Simulation summary

We ran PET-MAD-S 1.6 (machine-learned potential) on Zr5Pt3 (P-4m2) and found that its lowest optical phonon at the zone centre (negative if imaginary) is 58.28 cm⁻¹. When V2S5 (P21/m) is calculated with rev-vdW-DF2, the volume is 19.9 Å³ per atom. We ran mBJ on ordered AlP0.5As0.5 (Pmn21) (+1.2% uniaxial deformation along [010]) and found that its theoretical smallest direct gap is 2.337 eV. When Rb2ReF6 (P-3m1) (on the lattice of K2ReF6) is calculated with HSE06, the net magnetic moment is 0.33 μB per atom. When CoPtNi2Si4 (I4mm) is calculated with GGA-PBEsol, the lowest optical phonon at the zone centre (negative if imaginary) is 82.42 cm⁻¹. When CaPbSn2O6 (P4/mmm) is calculated with r²SCAN, the density is 7.248 g/cm³, the mean distance to the nearest neighbour is 2.185 Å, the lattice constant a is 4.051 Å, the lattice constant c is 8.106 Å and the shortest distance from Pb to another atom is 2.865 Å. We ran r2SCAN+D3(BJ)-ATM on Nb3Ru4In (R-3m) and found that its volume is 15.8 Å³ per atom. When CO2 (P42/mnm) (at a pressure of 1.5 GPa) is calculated with PET-MAD-S 1.6+D3(BJ) (machine-learned potential) (remark: without LO-TO splitting), the highest zone-center phonon frequency is 2288 cm⁻¹. When CO2 (alpha-CO2 (cubic), Pa-3) is measured, the highest zone-centre phonon is 2344 cm⁻¹ (film, 65 K, infrared transmission spectroscopy). When GeZr2C2Sn (I-4m2) is calculated with GGA-PBEsol, the volume is 18.9 Å³ per atom. When WRu8 (I4/mmm) (shear strain of +1.5% between the [001] and [110] directions) is calculated with HSE12s, the density of states within about 0.2 eV of the Fermi level is 0.879 states/eV per atom. When Ba2NiP2 (I4/mmm) is calculated with AM05, the density of states within about 0.2 eV of the Fermi level is 0.858 states/eV per atom, the spin polarisation near the Fermi level is -14.81 % and the largest spin moment on one atom is 0.519 μB. We ran HSE06 on Cs2HfCl4Br2 (C2/m) (remark: doubtful) and found that its hole mass (harmonic mean over directions) is 3.143 m_e.